compound, symmetry, system, functional, remark, result, measured
Ir7Sn, #225, -, DFT (PBEsol), -, VRH Poisson's ratio 0.273; polycrystalline longitudinal sound velocity 5.295 km/s; polycrystalline transverse sound velocity 2.960 km/s; Debye temperature derived from elastic moduli 400.9 K, -
PtTl2F6, #164, -, DFT-LDA, -, computed band gap 2.3 eV, -
NaAlSe2, #164, -, r2SCAN meta-GGA, -, E_f -1.2 eV/atom, -
Cu2ZnSnO4, P-1, C2/m order, HSE06 hybrid DFT, -, volume per atom 13 Å³/atom, -
stannite CZGSe, -, "biaxial ε∥ = +0.75%, (110) plane", PET-OMat-S (machine-learned potential), -, energy difference ΔE with respect to the unstrained lattice 0.907 meV/atom; average in-plane stress (tensile positive) 0.845 GPa, -
InNiSb, #216, -, WC, -, E_f -0.2 eV/atom, -
Pb7SnSe8, #225, -, MACE-MPA-0 (machine-learned potential), -, volume per atom 30 Å³/atom, -
C4H8N2O2Se, #2, "biaxial ε∥ = +0.5%, (010) plane", PBEsol+D3(BJ), -, hole effective mass (harmonic mean over directions) 4.243 m₀, -
SrCaY4O8, #216, -, DFT-LDA, -, computed Eg^dir 4.266 eV, -
In2Ga4Te5Se, #8, "biaxial ε∥ = -3%, (010) plane", PET-MAD-S 1.6+D3(BJ) (machine-learned potential), -, volume per atom 30 Å³/atom, -
YScTl2Se4, #10, -, DFT (PBEsol), -, hole effective mass (harmonic mean over directions) 0.219 m₀; G_VRH 27.37 GPa; E_Hill 68.78 GPa; VRH Poisson's ratio 0.256; polycrystalline longitudinal sound velocity 3.519 km/s, -
Ba2LaSbO6, R-3, -1% biaxial strain in the (0001) plane, DFT (PBEsol), -, effective mass of electrons 0.63 m₀, -
Cd2TaN3, C2/m, -, r2SCAN meta-GGA, -, volume per atom 13 Å³/atom, -
MnFePdNi, #10, -, PBEsol+SOC, not the ground state, density of states N(E) averaged over approximately EF ± 0.2 eV 0.843 states/eV per atom; max. atomic spin moment ms 3.346 μB; maximum absolute local orbital moment 0.060 μB, -
Sc3AsS3, #8, -, MACE-MPA-0 (machine-learned potential), -, G_VRH 8.93 GPa; E_Hill 24.08 GPa; VRH Poisson's ratio 0.348; polycrystalline longitudinal sound velocity 3.914 km/s; polycrystalline transverse sound velocity 1.890 km/s; Debye temperature derived from elastic moduli 205.8 K, -
brannerite-type zinc metavanadate, -, "biaxial ε∥ = +1.5%, (010) plane", r2SCAN meta-GGA, -, hole effective mass (harmonic mean over directions) 1.344 m₀; energy difference ΔE with respect to the unstrained lattice 1.212 meV/atom; average in-plane stress (tensile positive) 1.306 GPa, -
tetragonal lead(II) tungstate, -, under uniaxial strain of -0.5% in the [001] direction, DFT-LDA, -, computed band gap 3.3 eV, unstrained PbWO4 (I41/a): band gap = 4.7 eV (thermoluminescence and photocurrent)
ZrP2O6H2, #164, -, r²SCAN+D3(BJ), -, C33 24.04 GPa; C44 14.20 GPa; VRH Poisson's ratio 0.241, -
GeClBr, #12, -, DFT-LDA, doubtful: it relaxed to a cell whose proportions differ from the given one's by over 8%, hole effective mass (harmonic mean over directions) 1.101 m₀, -
BaAu3Ga, I4mm, -, vdW-DF3-opt2, -, density of states N(E) averaged over approximately EF ± 0.2 eV 0.460 states/eV per atom, -
CsRbMg2Bi2, #99, -, r2SCAN meta-GGA, without LO-TO splitting, highest-frequency Γ mode without LO–TO splitting 242 cm-1, -
MgSc2Ir, P4/mmm, +1% biaxial strain in the (110) plane, OFR2, -, volume per atom 20 Å³/atom, -
PdNi7Ge4, #164, -, HISS, -, density of states N(E) averaged over approximately EF ± 0.4 eV 0.339 states/eV per atom, -
CsKVF2Br4, #119, -, DFT (PBEsol), -, net magnetization 0.1 μ_B/atom, -
Nb3WCo2Si4, #5, -, DFT (PBEsol), without LO-TO splitting, highest-frequency Γ mode without LO–TO splitting 505 cm-1, -
Ti3SSe3Te2, P3m1, -, r²SCAN+D3(BJ), -, volume per atom 23 Å³/atom, -
TiTa4Hf5, P4/mmm, -, DFT (PBEsol), -, C33 149.7 GPa; C44 42.67 GPa; VRH Poisson's ratio 0.400, -
Sc8Au6ZnIn, #12, -, PET-OMAD-S (machine-learned potential), without LO-TO splitting, highest-frequency Γ mode without LO–TO splitting 240 cm-1, -
Zr4C2TeSe, P-6m2, -, DFT (PBEsol), -, C33 293.0 GPa; C44 130.8 GPa; VRH Poisson's ratio 0.221; polycrystalline longitudinal sound velocity 6.385 km/s; polycrystalline transverse sound velocity 3.821 km/s; Debye temperature derived from elastic moduli 491.6 K, -
IrCo2Ni8, C2/m, "-3% uniaxial strain along [010], other dimensions held", r2SCAN meta-GGA, -, density of states N(E) averaged over approximately EF ± 0.4 eV 0.981 states/eV per atom; near-EF spin polarization -62.60 %; max. atomic spin moment ms 1.946 μB, -
MgGaAlS3Se, #8, -, r2SCAN meta-GGA, -, effective mass of electrons 0.33 m₀, -
Cu7Cd, Fm-3m, -, r2SCAN meta-GGA, -, volume per atom 13 Å³/atom, -